Calculated properties

When AgNa₂LaI₆ in #146 is calculated with SevenNet-l3i5+D3(BJ) (machine-learned potential), the bulk modulus is 21 GPa.
We ran DSH on ordered Sc₀.₂₅In₀.₂₅Al₀.₅N in #115 (+1.2% equibiaxial strain in (100)) and found that its calculated band gap is 3.24 eV.
When TiW2 in Fd-3m is calculated with MACE-MPA-0 (machine-learned potential), the formation energy is 0.07 eV per atom.
When Ca₂Co₂BSi in #12 is calculated with N12, the density of states within about 0.4 eV of the Fermi level is 0.540 states/eV per atom.
When Au₂In₂Sb in #164 (uniaxially strained by -4.5% along [11-20], zero transverse strain) is calculated with r2SCAN meta-GGA (remark: without LO-TO splitting), the highest zone-center phonon frequency is 153 cm⁻¹.
We ran DFT-LDA on zinc diarsenide in #33 and found that its formation energy is -0.10 eV per atom. Measurements on ZnAs2 (P21/c) find a formation enthalpy of -73.61 kJ/mol (emf of a molten-salt cell).
When SnCd₄Se₅ in #82 (+3% biaxial strain in (001), no Poisson relaxation) is calculated with WC, the calculated smallest direct gap is 1.329 eV.
We ran r2SCAN meta-GGA on LaO in Fm-3m and found that its bulk modulus is 135 GPa.
We ran rVV10 on Mg₂CuZnO₄ in #25 and found that its calculated band gap is 0.00 eV.
When Cd₆Te₅Se in #157 is calculated with TM, the mean electron effective mass is 0.09 electron masses.
We ran rMS-RPBEl on Cd2HgZnSe4 in P3m1 and found that its calculated smallest direct gap is 0.320 eV.
When In₃BN₂P₂ in #115 is calculated with r2SCAN meta-GGA, the density is 5.508 g/cm³, the mean distance to the nearest neighbour is 2.134 Å, the lattice constant a is 3.553 Å, the lattice constant c is 10.63 Å and the mean distance from the In site to its first shell of neighbours is 2.174 Å.
We ran DFT (PBEsol) on Hg₃BiClI₂ in #6 (remark: without LO-TO splitting) and found that its highest zone-center phonon frequency is 199 cm⁻¹.
When CsMg4Bi3 in P4/mmm is calculated with r2SCAN meta-GGA, the formation energy is -0.50 eV per atom.
We ran HSE06+D3 on stibnite antimony sulfide (remark: without LO-TO splitting) and found that its highest zone-center phonon frequency is 361 cm⁻¹.
We ran PET-OMat-S (machine-learned potential) on La₂Ge₂Te in #166 and found that its bulk modulus is 53 GPa.
We ran DFT (PBEsol) on B₃PAsSb in #8 (uniaxial strain ∥ [100]: -1.6%) and found that its energy relative to the unstrained cell is 3.660 meV/atom and its uniaxial stress, positive in tension is -5.152 GPa.
When Ca₂CdSnN in #123 is calculated with r2SCAN meta-GGA, the density is 4.993 g/cm³, the mean distance to the nearest neighbour is 2.561 Å, the lattice constant a is 4.840 Å, the lattice constant c is 4.618 Å and the mean distance from the Cd site to its 2 nearest neighbours is 2.309 Å.
When ordered Zn₂AsI₀.₅Br₀.₅ in #82 is calculated with HSE06 hybrid DFT, the calculated band gap is 2.17 eV.
When Ca₂Cu₃ in #164 is calculated with DFT (PBEsol), the formation energy is -0.06 eV per atom.
When lithium indium oxide in #156 (at the lattice parameters of LiTlO₂) is calculated with B1WC, the calculated band gap is 3.28 eV. Experimentally, unstrained LiInO2 (tetragonal, I41/amd) has a band gap of 4.0 eV (powder, UV-vis diffuse reflectance).
We ran DFT-LDA on WRu₃Si₄ in #146 and found that its formation energy is -0.54 eV per atom.
When BaCu2Si in Pmmn is calculated with HSE06 hybrid DFT, the density of states within about 0.2 eV of the Fermi level is 0.216 states/eV per atom.
We ran rMS-RPBEl on Ti₂Mo₂Ru in #139 and found that its formation energy is -0.44 eV per atom.
When Ti7Ir in Pm-3 is calculated with PET-MAD-S 1.6 (machine-learned potential) (remark: doubtful: the cell is unstable against strain in DFT), the shear modulus (Hill average) is 7.09 GPa, the Young's modulus (Hill average) is 20.88 GPa, the elastic constant C11 is 164.8 GPa, the elastic constant C12 is 105.6 GPa, the elastic constant C44 is 1.05 GPa and the Poisson's ratio (Hill average) is 0.472.
When Ag₂CoSn in #194 is calculated with DFT (PBEsol), the elastic Debye temperature is 259.8 K.
We ran r2SCAN meta-GGA on Ga₇N₂P₂As₃ in #160 (+1.5% equibiaxial strain in (0001)) and found that its calculated band gap is 0.00 eV.
When VIrO₄ in #65 (at the lattice parameters of RuIrO₄) is calculated with PBEsol+DMFT, the largest lasting moment of a d shell in the paramagnet is 1.920 μB and the largest instantaneous moment of a d shell is 2.340 μB.
When Ca₂LaNbO₆ in #146 (+2% equibiaxial strain in (0001)) is calculated with r2SCAN meta-GGA, the static dielectric constant is 23.4. When unstrained Ca2LaNbO6 (P21/c) is measured, the static permittivity is 23 (ceramic, at microwave frequency).
When β-Si3N4 in P63/m (+0.5% biaxial strain in the (0001) plane) is calculated with PET-OMat-S (machine-learned potential), the energy relative to the unstrained cell is 0.873 meV/atom and the mean in-plane stress, positive in tension is 2.620 GPa.
When TaMoAsP in #44 (at the lattice parameters of TaNbAsP) is calculated with r2SCAN meta-GGA, the resistivity at 300 K is 24.5 μΩ cm.
We ran N12 on PdCo₃GeSi₃ in #146 and found that its formation energy is -0.66 eV per atom.